{"formula": "La₂Lu₃YMoSb₂", "sg": "P6̄m2, #187", "xc": "r²SCAN", "largest atom-resolved magnetic moment [μ_B]": 0.31, "saturation magnetic polarisation J_s [T]": 0.01, "abs(P(E_F)) [%]": 5}
{"formula": "Nb₂VO₃", "sg": "P4/mmm, #123", "xc": "r²SCAN", "largest atom-resolved magnetic moment [μ_B]": 1.30, "saturation magnetic polarisation J_s [T]": 0.00, "abs(P(E_F)) [%]": 0.00, "energy of the lowest non-ferromagnetic order relative to the ferromagnetic state [meV per magnetic atom]": -91}
{"formula": "ZrNb₂S₆", "sg": "P6₃/mcm, #193", "xc": "r²SCAN+rVV10", "remark": "the magnetic order is undecided", "largest atom-resolved magnetic moment [μ_B]": 0.44, "saturation magnetic polarisation J_s [T]": 0.13, "abs(P(E_F)) [%]": 98, "energy of the lowest non-ferromagnetic order relative to the ferromagnetic state [meV per magnetic atom]": 0.0}
{"formula": "Mg₂Co₁₂Ni₈AlB₆", "sg": "F4̄3m, #216", "xc": "r²SCAN", "largest atom-resolved magnetic moment [μ_B]": 1.53, "saturation magnetic polarisation J_s [T]": 0.74, "abs(P(E_F)) [%]": 43, "energy of the lowest non-ferromagnetic order relative to the ferromagnetic state [meV per magnetic atom]": 39}
{"formula": "K3Ni2TaO6", "sg": "C2/m", "xc": "r²SCAN+U", "remark": "the magnetic order is undecided", "largest atom-resolved magnetic moment [μ_B]": 1.70, "saturation magnetic polarisation J_s [T]": 0.30, "energy of the lowest non-ferromagnetic order relative to the ferromagnetic state [meV per magnetic atom]": 0.0}
{"formula": "Zr₂TiAl₃", "sg": "R3̄m, #166", "xc": "r²SCAN", "largest atom-resolved magnetic moment [μ_B]": 0.36, "saturation magnetic polarisation J_s [T]": 0.00, "abs(P(E_F)) [%]": 0.00, "energy of the lowest non-ferromagnetic order relative to the ferromagnetic state [meV per magnetic atom]": -10}
{"formula": "Hf₅CuAu₃", "sg": "I4mm, #107", "xc": "r²SCAN", "remark": "the magnetic order is undecided", "largest atom-resolved magnetic moment [μ_B]": 0.27, "saturation magnetic polarisation J_s [T]": 0.00, "abs(P(E_F)) [%]": 0.00, "energy of the lowest non-ferromagnetic order relative to the ferromagnetic state [meV per magnetic atom]": -2}
{"formula": "Cu2MgMn2O6", "sg": "C2/m", "xc": "r²SCAN+U", "largest atom-resolved magnetic moment [μ_B]": 2.72, "saturation magnetic polarisation J_s [T]": 0.55, "energy of the lowest non-ferromagnetic order relative to the ferromagnetic state [meV per magnetic atom]": 1}
{"formula": "TaFe₂Cu₃", "sg": "P6/mmm, #191", "xc": "PBEsol", "largest atom-resolved magnetic moment [μ_B]": 2.00, "saturation magnetic polarisation J_s [T]": 0.00, "abs(P(E_F)) [%]": 0.00, "energy of the lowest non-ferromagnetic order relative to the ferromagnetic state [meV per magnetic atom]": -32}
{"formula": "CsCrSe", "sg": "P4/nmm, #129", "xc": "r²SCAN+rVV10", "largest atom-resolved magnetic moment [μ_B]": 3.82, "saturation magnetic polarisation J_s [T]": 0.00, "energy of the lowest non-ferromagnetic order relative to the ferromagnetic state [meV per magnetic atom]": -354.8}
{"formula": "Ca₇BeV₄O₁₂", "sg": "P3m1, #156", "xc": "HSE06", "remark": "the magnetic order is undecided", "largest atom-resolved magnetic moment [μ_B]": 2.22, "saturation magnetic polarisation J_s [T]": 0.00, "energy of the lowest non-ferromagnetic order relative to the ferromagnetic state [meV per magnetic atom]": -90}
{"formula": "IrVO₄", "sg": "Cmmm, #65", "xc": "r²SCAN", "remark": "the magnetic order is undecided", "largest atom-resolved magnetic moment [μ_B]": 0.80, "saturation magnetic polarisation J_s [T]": 0.13, "abs(P(E_F)) [%]": 32, "energy of the lowest non-ferromagnetic order relative to the ferromagnetic state [meV per magnetic atom]": 1}
{"formula": "Fe₂AlB₂", "sg": "P4/mbm, #127", "xc": "r²SCAN", "largest atom-resolved magnetic moment [μ_B]": 1.56, "saturation magnetic polarisation J_s [T]": 0.79, "abs(P(E_F)) [%]": 85, "energy of the lowest non-ferromagnetic order relative to the ferromagnetic state [meV per magnetic atom]": 20, "experiment": "Fe2AlB2 (orthorhombic Fe2AlB2 type, Cmmm): ordered moment 1.4 μB (for Fe, neutron powder diffraction); FeAl0.5B (alloy, Cmmm): saturation moment per atom 0.488 μB (5 K, SQUID saturation magnetization)"}
{"formula": "PdSc₁₅O₁₆(SeO₃)₈", "sg": "P1, #1", "xc": "r²SCAN", "remark": "the magnetic order is undecided", "largest atom-resolved magnetic moment [μ_B]": 0.59, "saturation magnetic polarisation J_s [T]": 0.01}
{"formula": "Lu₃Co₂Si₃", "sg": "Cmcm, #63", "xc": "r²SCAN", "remark": "the magnetic order is undecided", "largest atom-resolved magnetic moment [μ_B]": 1.01, "saturation magnetic polarisation J_s [T]": 0.00, "abs(P(E_F)) [%]": 0.00, "energy of the lowest non-ferromagnetic order relative to the ferromagnetic state [meV per magnetic atom]": -5}
{"formula": "Sr7BeMn16F48", "sg": "P31m", "xc": "HSE06", "remark": "the magnetic order is undecided", "largest atom-resolved magnetic moment [μ_B]": 4.29, "saturation magnetic polarisation J_s [T]": 0.00, "energy of the lowest non-ferromagnetic order relative to the ferromagnetic state [meV per magnetic atom]": -2}
{"formula": "V3(PO4)2", "sg": "P21/c", "xc": "r²SCAN", "largest atom-resolved magnetic moment [μ_B]": 2.23, "saturation magnetic polarisation J_s [T]": 0.00, "energy of the lowest non-ferromagnetic order relative to the ferromagnetic state [meV per magnetic atom]": -49}
{"formula": "SrCe₂O₄", "sg": "Cmcm, #63", "xc": "r²SCAN", "remark": "the magnetic order is undecided", "largest atom-resolved magnetic moment [μ_B]": 0.88, "saturation magnetic polarisation J_s [T]": 0.20, "energy of the lowest non-ferromagnetic order relative to the ferromagnetic state [meV per magnetic atom]": 1}
{"formula": "Rh₅Pd₃Sn₂", "sg": "R3̄m, #166", "xc": "r²SCAN", "remark": "the magnetic order is undecided", "largest atom-resolved magnetic moment [μ_B]": 0.32, "saturation magnetic polarisation J_s [T]": 0.05, "abs(P(E_F)) [%]": 15}
{"formula": "HfNi5", "sg": "P6/mmm", "xc": "r²SCAN", "largest atom-resolved magnetic moment [μ_B]": 0.44, "saturation magnetic polarisation J_s [T]": 0.25, "abs(P(E_F)) [%]": 52, "energy of the lowest non-ferromagnetic order relative to the ferromagnetic state [meV per magnetic atom]": 15.9}
{"formula": "Ru2AlSi2", "sg": "I4/mmm", "xc": "r²SCAN", "largest atom-resolved magnetic moment [μ_B]": 0.47, "saturation magnetic polarisation J_s [T]": 0.18, "abs(P(E_F)) [%]": 100, "energy of the lowest non-ferromagnetic order relative to the ferromagnetic state [meV per magnetic atom]": 6.6}
{"formula": "Rb₂UBr₆", "sg": "P2₁/c, #14", "xc": "r²SCAN+U", "remark": "the magnetic order is undecided", "largest atom-resolved magnetic moment [μ_B]": 1.96, "saturation magnetic polarisation J_s [T]": 0.07, "energy of the lowest non-ferromagnetic order relative to the ferromagnetic state [meV per magnetic atom]": 0.0}
{"formula": "Nb₄Sb₃Se₄S₄", "sg": "P1̄, #2", "xc": "r²SCAN+rVV10", "remark": "the magnetic order is undecided", "largest atom-resolved magnetic moment [μ_B]": 0.38, "saturation magnetic polarisation J_s [T]": 0.09, "abs(P(E_F)) [%]": 68, "energy of the lowest non-ferromagnetic order relative to the ferromagnetic state [meV per magnetic atom]": 0.0}
{"formula": "Sc2Rh", "sg": "I4/mmm", "xc": "r²SCAN", "largest atom-resolved magnetic moment [μ_B]": 0.25, "saturation magnetic polarisation J_s [T]": 0.22, "abs(P(E_F)) [%]": 59, "energy of the lowest non-ferromagnetic order relative to the ferromagnetic state [meV per magnetic atom]": 18}
{"formula": "SrLa2Co2ThO8", "sg": "P4/mmm", "xc": "HSE06", "largest atom-resolved magnetic moment [μ_B]": 2.51, "saturation magnetic polarisation J_s [T]": 0.00, "energy of the lowest non-ferromagnetic order relative to the ferromagnetic state [meV per magnetic atom]": -95}
{"formula": "Ni11Fe2O14", "sg": "P-1", "xc": "r²SCAN+U", "largest atom-resolved magnetic moment [μ_B]": 3.95, "saturation magnetic polarisation J_s [T]": 0.36, "energy of the lowest non-ferromagnetic order relative to the ferromagnetic state [meV per magnetic atom]": -106}
{"formula": "Pt₃IrS₄", "sg": "Cmmm, #65", "xc": "r²SCAN", "largest atom-resolved magnetic moment [μ_B]": 0.43, "saturation magnetic polarisation J_s [T]": 0.00, "abs(P(E_F)) [%]": 0.00, "energy of the lowest non-ferromagnetic order relative to the ferromagnetic state [meV per magnetic atom]": -26}
{"formula": "Ga₄Ti₇O₁₆", "sg": "P6₃/mmc, #194", "xc": "r²SCAN", "remark": "the magnetic order is undecided", "largest atom-resolved magnetic moment [μ_B]": 0.64, "saturation magnetic polarisation J_s [T]": 0.00, "abs(P(E_F)) [%]": 0.00, "energy of the lowest non-ferromagnetic order relative to the ferromagnetic state [meV per magnetic atom]": -14}
{"formula": "Li₃Sc₅Co₄", "sg": "P4/mmm, #123", "xc": "r²SCAN", "largest atom-resolved magnetic moment [μ_B]": 1.23, "saturation magnetic polarisation J_s [T]": 0.07, "abs(P(E_F)) [%]": 23, "energy of the lowest non-ferromagnetic order relative to the ferromagnetic state [meV per magnetic atom]": 4}
{"formula": "La₂TiN₃", "sg": "Immm, #71", "xc": "r²SCAN", "largest atom-resolved magnetic moment [μ_B]": 0.21, "saturation magnetic polarisation J_s [T]": 0.00, "energy of the lowest non-ferromagnetic order relative to the ferromagnetic state [meV per magnetic atom]": -17}
{"formula": "Sc₆Ni₁₃Pt₃Si₇", "sg": "R3m, #160", "xc": "r²SCAN", "remark": "the magnetic order is undecided", "largest atom-resolved magnetic moment [μ_B]": 0.07, "saturation magnetic polarisation J_s [T]": 0.02, "abs(P(E_F)) [%]": 6, "energy of the lowest non-ferromagnetic order relative to the ferromagnetic state [meV per magnetic atom]": 0.0}
{"formula": "Cr₃B₂", "sg": "P4/mbm, #127", "xc": "r²SCAN", "largest atom-resolved magnetic moment [μ_B]": 1.11, "saturation magnetic polarisation J_s [T]": 0.09, "abs(P(E_F)) [%]": 5, "energy of the lowest non-ferromagnetic order relative to the ferromagnetic state [meV per magnetic atom]": -11}